Calculated properties

[rev-vdW-DF2] Ge₄SSeTe₂, 2D sheet: unit-cell parameter a = 4.040 Å, b-axis lattice constant = 4.301 Å, avg. NN distance r_NN = 2.600 Å, thickness between the outermost atoms = 8.703 Å, min. Ge–1NN distance = 2.420 Å, longest Ge–neighbour distance in the first coordination sphere = 2.795 Å
[DFT-r2SCAN] hexagonal ReB₂ (P6₃/mmc), 3 GPa: unit-cell parameter a = 2.898 Å, cell length c = 7.457 Å, mass density = 12.73 g cm⁻³, avg. NN distance r_NN = 1.953 Å, min. B–1NN distance = 1.819 Å, longest B–neighbour distance in the first coordination sphere = 1.819 Å [expt.: ReB2 (P63/mmc) at ambient pressure: a = 2.9, c = 7.478 Å (diffraction), density = 12.669 g/cm³ (X-ray)]
[DFT-PBE] Co3Ag3Sn2 (Pmm2), +2% biaxial strain in the (100) plane: unit-cell parameter a = 4.388 Å, b-axis lattice constant = 5.874 Å, cell length c = 5.208 Å, mass density = 9.128 g cm⁻³, avg. NN distance r_NN = 2.652 Å, min. Sn–1NN distance = 2.689 Å
[DFT-PBE] cubic Lu₄NiGa₁₂ (Im-3m): unit-cell parameter a = 8.500 Å
[DFT-PBEsol] 2H-SiC (P6₃mc): unit-cell parameter a = 3.078 Å, cell length c = 5.051 Å, mass density = 3.214 g cm⁻³, avg. NN distance r_NN = 1.884 Å [expt.: a = 3.082, c = 5.039 Å (α, hexagonal), density = 3.18 g/cm³ (α (2H), single crystal, whiskers)]
[DFT-r2SCAN] rhombohedral Bi₂FeAlO₆ (R3) (remark: not the ground state): unit-cell parameter a = 5.483 Å, cell length c = 13.64 Å, mass density = 8.373 g cm⁻³, avg. NN distance r_NN = 1.989 Å
[DFT-r2SCAN] orthorhombic TaNb₂VO₁₀ (Amm2): unit-cell parameter a = 7.011 Å, b-axis lattice constant = 7.032 Å, cell length c = 9.232 Å, mass density = 4.216 g cm⁻³, avg. NN distance r_NN = 1.806 Å
[DFT-PBEsol] cubic CaZrO₃: unit-cell parameter a = 4.095 Å, mass density = 4.335 g cm⁻³, avg. NN distance r_NN = 2.217 Å, min. Ca–1NN distance = 2.896 Å, longest Ca–neighbour distance in the first coordination sphere = 2.896 Å [expt.: a = 4.02 Å (diffraction); CaZrO3 (perovskite type, Pnma): density = 4.621 g/cm³ (X-ray cell volume)]
[DFT-PBEsol] rhombohedral ScIn₃O₆ (R3): unit-cell parameter a = 5.464 Å, cell length c = 14.50 Å, mass density = 6.449 g cm⁻³, avg. NN distance r_NN = 2.104 Å
[DFT-PBEsol] tetragonal NaCuZnO₂ (I4mm), 7.5 GPa: unit-cell parameter a = 3.085 Å, cell length c = 11.83 Å, mass density = 5.426 g cm⁻³, avg. NN distance r_NN = 1.928 Å, average distance from the Cu site to its 5 nearest neighbors = 2.186 Å
[DFT-PBEsol] monoclinic ScCu₂InO₄ (C2/m), (010)-plane biaxial strain: -1.5%: unit-cell parameter a = 11.46 Å, b-axis lattice constant = 3.295 Å, cell length c = 5.567 Å, mass density = 5.620 g cm⁻³, avg. NN distance r_NN = 1.892 Å, min. In–1NN distance = 2.160 Å
[DFT-PBEsol] tetragonal Cs₂AuF₄ (I4/mmm), (001)-plane biaxial strain: +2.4%: unit-cell parameter a = 4.798 Å, cell length c = 13.59 Å, mass density = 5.721 g cm⁻³, avg. NN distance r_NN = 2.389 Å, min. Au–1NN distance = 2.040 Å, longest Au–neighbour distance in the first coordination sphere = 2.399 Å
[DFT-PBE] rhombohedral NaLiClI (R3m), 2 GPa: unit-cell parameter a = 4.047 Å, cell length c = 19.91 Å, mass density = 3.393 g cm⁻³, avg. NN distance r_NN = 2.774 Å, min. Cl–1NN distance = 2.721 Å, longest Cl–neighbour distance in the first coordination sphere = 2.789 Å
[PBE+U] monoclinic Sr₃VSn₂O₉ (C2/c): unit-cell parameter a = 9.892 Å, b-axis lattice constant = 5.742 Å, cell length c = 13.94 Å, lattice angle β of the conventional cell = 90.10 °
[DFT-PBEsol] trigonal TiTa₄NbC₆ (P3m1): unit-cell parameter a = 3.129 Å, cell length c = 15.30 Å, mass density = 11.99 g cm⁻³, avg. NN distance r_NN = 2.206 Å, min. Ta–1NN distance = 2.204 Å, longest Ta–neighbour distance in the first coordination sphere = 2.222 Å
[DFT-PBEsol] trigonal Co₂PdPtNi₂ (P3m1), uniaxial strain ∥ [0001]: -0.8%: unit-cell parameter a = 2.612 Å, cell length c = 12.32 Å, mass density = 12.25 g cm⁻³, avg. NN distance r_NN = 2.472 Å, min. Pt–1NN distance = 2.612 Å, longest Pt–neighbour distance in the first coordination sphere = 2.639 Å
[DFT-PBEsol] CdMnGeO4 (Imma), +1.2% biaxial strain in the (001) plane: unit-cell parameter a = 6.092 Å, b-axis lattice constant = 6.225 Å, cell length c = 8.900 Å, mass density = 5.982 g cm⁻³, avg. NN distance r_NN = 1.982 Å, min. O–1NN distance = 1.866 Å
[DFT-PBE] rhombohedral BaPbF₂Cl₂ (R-3m): unit-cell parameter a = 4.441 Å, cell length c = 28.41 Å, mass density = 4.655 g cm⁻³, avg. NN distance r_NN = 2.843 Å
[DFT-PBE] orthorhombic Ga₃P₂As (Imm2): unit-cell parameter a = 3.948 Å, b-axis lattice constant = 11.84 Å, cell length c = 5.582 Å, mass density = 4.403 g cm⁻³, avg. NN distance r_NN = 2.398 Å, min. P–1NN distance = 2.385 Å
[DFT-PBEsol] orthorhombic Ru₂CuAl (Pmn2₁): unit-cell parameter a = 4.324 Å, b-axis lattice constant = 4.553 Å, cell length c = 5.294 Å, mass density = 9.326 g cm⁻³, avg. NN distance r_NN = 2.583 Å, min. Cu–1NN distance = 2.578 Å
[DFT-PBEsol] tetragonal HfWCoSi₂ (I-4m2), (001)-plane biaxial strain: -1.5%: unit-cell parameter a = 3.670 Å, cell length c = 10.80 Å, mass density = 10.90 g cm⁻³, avg. NN distance r_NN = 2.442 Å, min. W–1NN distance = 2.409 Å, longest W–neighbour distance in the first coordination sphere = 2.595 Å
[DFT-PBEsol] trigonal SnSi₃O₈ (P3), (0001)-plane biaxial strain: -1.5%: unit-cell parameter a = 5.122 Å, cell length c = 9.066 Å, mass density = 2.668 g cm⁻³, avg. NN distance r_NN = 1.643 Å, min. O–1NN distance = 1.609 Å, longest O–neighbour distance in the first coordination sphere = 1.631 Å
[DFT-r2SCAN] SnHfO4 (P-421m), -3% uniaxial strain along [110]: unit-cell parameter a = 4.714 Å, cell length c = 6.512 Å, mass density = 8.294 g cm⁻³, avg. NN distance r_NN = 2.038 Å, min. O–1NN distance = 2.007 Å, longest O–neighbour distance in the first coordination sphere = 2.097 Å
[DFT-PBE] monoclinic TaNbW₂ (P2/m), uniaxial strain ∥ [010]: +3%: unit-cell parameter a = 2.776 Å, b-axis lattice constant = 4.708 Å, cell length c = 5.322 Å, mass density = 15.56 g cm⁻³, avg. NN distance r_NN = 2.772 Å, min. Ta–1NN distance = 2.776 Å